Simulation summary

With r2SCAN meta-GGA, we obtain for Zr3CuZn2 (space group P4/mmm) a V/N of 18.0 A^3/atom. With HISS, we obtain for Ag2Cu2TiS4 (space group I-42m) a V/N of 20.3 A^3/atom. With GGA-PBEsol, we obtain for YSc2In3TeS5 (space group Cm) a V/N of 24.7 A^3/atom. Calculations on ordered Ga1.5Al0.5O3 (space group R-3) with GFN1-xTB (tight binding) yield a V/N of 10.7 A^3/atom. Calculations on HfZrTiTeS5 (space group P1) with r²SCAN+D3(BJ) yield a V/N of 23.3 A^3/atom. Calculations on orthorhombic BaSi2 (space group Pnma) ((010) in-plane biaxial strain of +1.6%) with MACE-MPA-0 (machine-learned potential) yield a V/N of 29.7 A^3/atom. Experimentally, unstrained BaSi2 (Pnma) has a volume of 29.03 Å³/atom (diffraction). With GGA-PBEsol, we obtain for CaBe2As2 (space group P-3m1) a V/N of 17.2 A^3/atom. With BEEF-vdW, we obtain for SrAgO2 (space group P4/mmm) (uniaxial strain ε = +0.8% along [001]) a V/N of 15.8 A^3/atom. Calculations on BiAsTe2S (space group P2/m) with rVV10 yield a V/N of 30.1 A^3/atom. Calculations on NaLiMgTe2 (space group I-4m2) with r2SCAN meta-GGA yield a V/N of 29.1 A^3/atom. With PET-OMat-S (machine-learned potential), we obtain for Co4Pd (space group Immm) a V/N of 11.9 A^3/atom. Calculations on FeCuN (space group P4/nmm) (under 4 GPa) with BEEF-vdW yield a V/N of 10.1 A^3/atom. With GGA-PBEsol, we obtain for SnB2TiO6 (space group R-3) ((11-20) in-plane biaxial strain of -1.6%) a V/N of 10.8 A^3/atom. With HSE06 hybrid DFT, we obtain for Hg5S4Te (space group I-4m2) a V/N of 27.7 A^3/atom. With MACE-MPA-0 (machine-learned potential), we obtain for K2TlInBr4 (space group P2/m) a V/N of 38.4 A^3/atom. With SevenNet-0+D3(BJ) (machine-learned potential), we obtain for CsNdO2 (space group R-3m) a V/N of 20.1 A^3/atom. In experiments on CsNdO2 (P63/mmc), the volume is 20.03 Å³/atom (diffraction). With PET-OMAD-S (machine-learned potential), we obtain for In2BP3 (space group I-4m2) ((001) in-plane biaxial strain of -2.4%) a V/N of 19.5 A^3/atom. Calculations on SnH (space group P-3m1) with rev-vdW-DF2 yield a V/N of 23.8 A^3/atom. Calculations on ordered Sn0.75Ge0.25O2 (space group R-3) with PET-OMat-S (machine-learned potential) yield a V/N of 10.9 A^3/atom. Calculations on ordered Mg0.25Hg0.5Zn0.25Te0.25S0.75 (space group Cm) with PET-OMat-S (machine-learned potential) yield a V/N of 26.4 A^3/atom. Calculations on Cu2SiO3 (space group Cmc21) ((100) in-plane biaxial strain of +1.6%) with PET-MAD-S 1.6+D3(BJ) (machine-learned potential) yield a V/N of 12.6 A^3/atom. With r2SCAN meta-GGA, we obtain for ordered In0.4Ga0.4Al0.2As (space group I-4m2) ((001) in-plane biaxial strain of +1.6%) a V/N of 25.3 A^3/atom. Calculations on Ti4RuPtSi4 (space group C2/m) with rSCAN yield a V/N of 14.8 A^3/atom. With r²SCAN+SOC, we obtain for RePt3 (space group I4/mmm) a V/N of 14.9 A^3/atom. With MACE-MPA-0 (machine-learned potential), we obtain for K2CsNbO4 (space group I-4) a V/N of 24.3 A^3/atom. With HISS, we obtain for ordered In0.125Ga0.375Al0.5As (space group R3m) a V/N of 23.2 A^3/atom. Calculations on GaB3N3As (space group R3m) with GGA-PBEsol yield a V/N of 9.1 A^3/atom. With HSE06 hybrid DFT, we obtain for NbSe2 (space group P63/mmc) a V/N of 25.7 A^3/atom. Experimentally, it has a volume of 21.44 Å³/atom (diffraction). Calculations on TaGa2Al (space group I4/mmm) with PET-OMat-S (machine-learned potential) yield a V/N of 15.9 A^3/atom. With GGA-PBEsol, we obtain for L12 NiAu3 (space group Pm-3m) a V/N of 15.4 A^3/atom. With GGA-PBEsol, we obtain for ordered Si0.5Ge0.25Sn0.25 (space group R3m) (under 4 GPa) a V/N of 22.7 A^3/atom. Calculations on Ca4PCl5 (space group C2/m) (uniaxial strain ε = -2% along [100]) with r2SCAN meta-GGA yield a V/N of 27.2 A^3/atom.